Computed values

Within DFT (r2SCAN), Ti4LaBaAs4O2 (P4/mmm, no. 123) is found to have a volume of 19.0 Å³/atom.
Within DFT (r2SCAN), a neutral Sn vacancy in CuAl2Sn2As5 (C2) is found to have a vacancy-induced Δμ_tot of 0.00 Bohr magnetons.
In4Sr5 (C2/m, no. 12) was studied in DFT (r2SCAN), where its volume equals 37.5 Å³/atom.
The (01-12) surface plane of Co4Si3P (R3, no. 146) (treated as non-magnetic) was studied in DFT (r2SCAN), where its surface formation energy equals 1.40 J/m2.
Within DFT (r2SCAN), V5TaBiGdO18 (P1, no. 1) is found to have a modulus of rigidity of 15 GPa and an elastic modulus (E) of 39 GPa.
Within G0W0@r2SCAN, KNH2 (P21/m, no. 11) is found to have a theoretical min. direct gap (G0W0, incl. SOC) of 5.07 eV and a theoretical energy of the minimum direct gap above Eg in G₀W₀ with SO coupling of 0.00 eV.
Y7CuIr16O48 (P31m) was studied in DFT (r2SCAN), where its modulus of rigidity equals 48 GPa and its elastic modulus (E) equals 130 GPa.
Bi5La3O8I8 (P4mm, no. 99) was studied in r2SCAN+rVV10, where its modulus of rigidity equals 21 GPa and its elastic modulus (E) equals 53 GPa.
Y7ScO12 (R-3) was studied in hybrid DFT (HSE06), where its heat of formation equals -3.72 eV per atom.
Within DFT (r2SCAN), the (10-12) surface plane of Cu8NiGe3 (P63, no. 173) (treated as non-magnetic) is found to have a surface formation energy of 1.29 J/m2.
Within DFT (r2SCAN), Cu2NiFeS4 (P-42m) is found to have a heat of formation of -0.45 eV per atom.
Within DFT (r2SCAN), Mg3Be4P4H2 (R-3m) is found to have a bulk modulus B0 of 87 GPa.
The (131) surface plane of CuTbBaSeS2 (Cmcm, no. 63) was studied in DFT (r2SCAN), where its surface formation energy equals 0.64 J/m2.
W16Zr7BiO64 (R3, no. 146) was studied in hybrid DFT (HSE06), where its theoretical Eg equals 1.94 eV.
Within r2SCAN with the RPA's correction, V_N^0 in Zr2MgLi2N4 (R-3m, no. 166) is found to have a V_N formation energy (RPA-corrected) of 4.00 eV.
Within DFT (r2SCAN), GaAl(BO3)2 (Cc) is found to have a magnetic moment per atom of 0.00 μ_B/atom.
Within r2SCAN+rVV10, B7O2N5F2 (P21) is found to have a ρ_calc of 2.24 g/cm³ and an E_coh per atom of 6.63 eV per atom.
LiGeSiN3 (Cc, no. 9) was studied in DFT (r2SCAN), where its ρ_calc equals 3.99 g/cm³, its energy above the lowest-energy combination of other phases equals 4 meV/atom and its E_coh per atom equals 4.95 eV per atom.
TiMg2GeO6 (R3, no. 146) was studied in DFT (r2SCAN), where its theoretical Eg equals 3.76 eV.
Within DFT (r2SCAN), NaReN2 (R3m) is found to have a magnetic moment per atom of 0.00 μ_B/atom.
Within r2SCAN+rVV10, WNb3Se8 (Cm, no. 8) (remark: the magnetic order is undecided) is found to have a largest local moment of 0.47 Bohr magnetons, a saturation magnetisation μ_0M_s of 0.04 T, a magnitude of the spin polarization at the Fermi level of 90 % and a magnetic energy difference ΔE = E_other − EFM (lowest-energy other order) of 0.0 meV per magnetic atom.
The (001) surface of Ir6ZnAl5 (Immm) was studied in DFT (r2SCAN), where its r2SCAN-calculated energy of nondissociative adsorption of H2O equals -0.52 eV.
When AlCuO2 (R-3m) is measured, the volume is 10.04 Å³/atom (diffraction). AlCuO2 (P63/mmc, no. 194) was studied in DFT (r2SCAN), where its volume equals 9.9 Å³/atom.
The (0001) surface of VIr2Pt6 (P-31m) was studied in DFT (r2SCAN), where its E_vac − EF equals 5.29 eV.